{"compound": "ClH6IO2", "space_group": "R3m", "system": "biaxial ε∥ = -3%, (0001) plane", "method": "optB88-vdW", "remark": "doubtful: it relaxed to a cell whose proportions differ from the given one's by over 8%; without LO-TO splitting", "highest phonon wavenumber at q = 0 (without LO–TO splitting) [cm-1]": 2821}
{"compound": "Ti6HfV2In3 intermetallic", "space_group": "Cmmm", "method": "PET-OMat-S (machine-learned potential)", "remark": "without LO-TO splitting", "highest phonon wavenumber at q = 0 (without LO–TO splitting) [cm-1]": 240}
{"compound": "BaPt4Cd intermetallic", "space_group": "F-43m", "system": "biaxial ε∥ = -1%, (001) plane", "method": "PET-MAD-S 1.6 (machine-learned potential)", "remark": "without LO-TO splitting", "highest phonon wavenumber at q = 0 (without LO–TO splitting) [cm-1]": 201}
{"compound": "ZrNbSb", "space_group": "I4/mmm", "method": "DFT-PBEsol", "remark": "without LO-TO splitting", "highest phonon wavenumber at q = 0 (without LO–TO splitting) [cm-1]": 244}
{"compound": "AsIn4NPSb", "space_group": "Cm", "method": "PET-OMat-S+D3(BJ) (machine-learned potential)", "remark": "without LO-TO splitting", "highest phonon wavenumber at q = 0 (without LO–TO splitting) [cm-1]": 477}
{"compound": "sodium titanium chloride (Na2TiCl6)", "space_group": "P-3m1", "method": "DFT-r2SCAN", "remark": "without LO-TO splitting", "highest phonon wavenumber at q = 0 (without LO–TO splitting) [cm-1]": 350}
{"compound": "SnGe3S2Se2", "space_group": "R3m", "system": "-0.5% biaxial strain in the (0001) plane", "method": "DFT-PBEsol", "remark": "without LO-TO splitting", "highest phonon wavenumber at q = 0 (without LO–TO splitting) [cm-1]": 251}
{"compound": "GaNbO4", "space_group": "C2/m", "system": "+3% biaxial strain in the (010) plane", "method": "DFT-PBEsol", "remark": "without LO-TO splitting", "highest phonon wavenumber at q = 0 (without LO–TO splitting) [cm-1]": 855}
{"compound": "Mg2PbHg3Se3Te3", "space_group": "Cm", "method": "DFT-PBEsol", "remark": "without LO-TO splitting", "highest phonon wavenumber at q = 0 (without LO–TO splitting) [cm-1]": 276}
{"compound": "Ni5Tl intermetallic", "space_group": "Cmmm", "method": "PET-OMat-S (machine-learned potential)", "remark": "without LO-TO splitting", "highest phonon wavenumber at q = 0 (without LO–TO splitting) [cm-1]": 246}
{"compound": "Hf2TiPt9 intermetallic", "space_group": "P-3m1", "method": "DFT-r2SCAN", "remark": "without LO-TO splitting", "highest phonon wavenumber at q = 0 (without LO–TO splitting) [cm-1]": 201}
{"compound": "beryllium zinc mercury sulfide (Be2ZnHgS4)", "space_group": "P-42m", "method": "DFT-HSE06", "remark": "without LO-TO splitting", "highest phonon wavenumber at q = 0 (without LO–TO splitting) [cm-1]": 547}
{"compound": "TaCoAl intermetallic", "space_group": "Imma", "method": "DFT-HSE06", "remark": "without LO-TO splitting", "highest phonon wavenumber at q = 0 (without LO–TO splitting) [cm-1]": 519}
{"compound": "Al4As2InP3", "space_group": "R3m", "method": "MACE-MPA-0 (machine-learned potential)", "remark": "without LO-TO splitting", "highest phonon wavenumber at q = 0 (without LO–TO splitting) [cm-1]": 426}
{"compound": "indium carbide (In4C3)", "space_group": "R-3m", "method": "DFT-HSE06", "remark": "without LO-TO splitting", "highest phonon wavenumber at q = 0 (without LO–TO splitting) [cm-1]": 555}
{"compound": "B5In2N6P", "space_group": "R3m", "method": "DFT-PBEsol", "remark": "without LO-TO splitting", "highest phonon wavenumber at q = 0 (without LO–TO splitting) [cm-1]": 1239}
{"compound": "CuIn3Sb2Te2", "space_group": "P-4m2", "method": "DFT-r2SCAN", "remark": "without LO-TO splitting", "highest phonon wavenumber at q = 0 (without LO–TO splitting) [cm-1]": 184}
{"compound": "Cu4SnGeS6", "space_group": "Cm", "system": "+3% biaxial strain in the (100) plane", "method": "DFT-r2SCAN", "remark": "without LO-TO splitting", "highest phonon wavenumber at q = 0 (without LO–TO splitting) [cm-1]": 349}
{"compound": "yttrium niobium silicide (YNbSi)", "space_group": "P4/nmm", "method": "PET-OMat-S (machine-learned potential)", "remark": "without LO-TO splitting", "highest phonon wavenumber at q = 0 (without LO–TO splitting) [cm-1]": 298}
{"compound": "yttrium silicide (Y2Si3)", "space_group": "Imm2", "method": "DFT-PBEsol", "remark": "without LO-TO splitting", "highest phonon wavenumber at q = 0 (without LO–TO splitting) [cm-1]": 449}
{"compound": "AgC2Hf4S", "space_group": "P-6m2", "method": "MACE-MPA-0 (machine-learned potential)", "remark": "without LO-TO splitting", "highest phonon wavenumber at q = 0 (without LO–TO splitting) [cm-1]": 447}
{"compound": "L12 Rh3Ta", "space_group": "Pm-3m", "system": "uniaxial [110] strain of -3.6%", "method": "DFT-HSE06", "remark": "without LO-TO splitting", "highest phonon wavenumber at q = 0 (without LO–TO splitting) [cm-1]": 284}
{"compound": "francium cadmium hydride (Fr2CdH4)", "space_group": "I4/mmm", "method": "DFT-r2SCAN", "remark": "without LO-TO splitting", "highest phonon wavenumber at q = 0 (without LO–TO splitting) [cm-1]": 1093}
{"compound": "γ′-GaSe", "space_group": "R-3m", "measured": "GaSe (R-3m): highest zone-centre phonon 308 cm⁻¹ (film, 75 nm, Raman)", "method": "rVV10", "remark": "without LO-TO splitting", "highest phonon wavenumber at q = 0 (without LO–TO splitting) [cm-1]": 288}